| Formula | Symmetry | Case | Functional | Remark | Result | expt. |
|---|---|---|---|---|---|---|
| fluorite hafnia | - | - | PBEsol | - | frequency of the lowest Γ-point optical mode (negative values denote imaginary frequencies) 237.8 cm-1; average ε∞ 5.229 | HfO2 (phase not stated): electronic permittivity 4 (refractive index squared) |
| 1T-iron(II) chloride | No. 164 | - | r2SCAN+rVV10 | - | DOS within ~0.2 eV of EF 0.698 states/eV per atom; average Fermi velocity 1.666 10⁵ m/s; DOS spin polarization near EF -100 %; largest single-site spin moment (m_max) 3.608 Bohr magnetons | FeCl2 (hexagonal, R-3m): ordered moment 4.4 μB (for Fe, neutron diffraction) |
| AlCu2Ag | No. 216 | - | LDA | - | V/N 13.1 Å^3/atom | - |
| WMoS4 | - | sheet, +1.5% uniaxial strain in its plane, at right angles to a shortest lattice vector | Stillinger-Weber (force field) | - | strain-induced change in total energy 2.133 meV per atom; in-plane uniaxial stress (+ tensile, − compressive) 1.607 N/m | - |
| Cu7Ni | No. 12 | - | EAM (force field) | - | modulus of rigidity (Hill average) 53.23 GPa; Young's modulus (Voigt–Reuss–Hill average) 142.4 GPa | - |
| Ag3Ni2Sr | No. 191 | - | MACE-MPA-0 (machine-learned potential) | - | c44 35.44 GPa; Hill-averaged Poisson ratio 0.305; aggregate compressional wave velocity VP 3.762 km/s; vt (polycrystal) 1.993 km/s; Debye temperature ΘD from the average sound velocity 246.8 K | - |
| MnCuRbS2 | No. 119 | -0.5% biaxial strain in the (100) plane | PBEsol | - | length of lattice vector c 13.36 Å; calculated density 4.445 g/cm^3; mean nearest-neighbour (NN) spacing 2.559 Å; minimum distance from Cu to its nearest neighbors 2.351 Å; longest Cu–neighbour distance in the first coordination sphere 2.356 Å; out-of-plane strain ε⊥ for the (100) orientation 0.232 % | - |
| Ga4B2N3Sb3 | Cm | - | r²SCAN | - | calculated density 5.794 g/cm^3; mean nearest-neighbour (NN) spacing 2.007 Å; lattice parameter a 18.27 Å; unit-cell parameter b 3.021 Å; length of lattice vector c 7.361 Å; angle β between the conventional lattice vectors a and c 93.04 degrees | - |
| ordered Ge0.75Si0.25O2 | No. 3 | +4.5% uniaxial strain along [100], other dimensions held | PBE | - | strain-induced change in total energy 19.48 meV per atom; uniaxial stress (tension positive) 15.29 GPa | - |
| GaAuSSe | No. 8 | -0.5% biaxial strain in the (001) plane | r2SCAN+D3(BJ) | - | V/N 22.3 Å^3/atom | - |
| SnSSe | No. 164 | -2.4% biaxial strain in the (0001) plane | PET-OMat-S+D3(BJ) (machine-learned potential) | - | strain-induced change in total energy 12.38 meV per atom; average in-plane stress (tensile positive) -3.432 GPa | - |
| ordered Sn0.75Ge0.25O | No. 8 | - | rev-vdW-DF2 | - | V/N 17.3 Å^3/atom | - |
| NiSi2 | Fm-3m | +3% uniaxial strain along [001] | PET-MAD-S 1.6 (machine-learned potential) | - | V/N 13.0 Å^3/atom | unstrained NiSi2 (Fm-3m): volume 13.17 Å³/atom (diffraction) |
| SnGeBi2Te5 | Cm | +3.6% uniaxial strain along [100] | r²SCAN | doubtful: the gap is so narrow that the bands may be crossed or inverted | theoretical smallest direct gap 0.188 eV | - |
| MoW2TaS8 | No. 25 | - | rev-vdW-DF2 | - | DOS within ~0.4 eV of EF 0.216 states/eV per atom | - |
| CaCdMg2O4 | No. 8 | - | PW91 | - | hole effective mass (harmonic mean over directions) 2.579 m0 | - |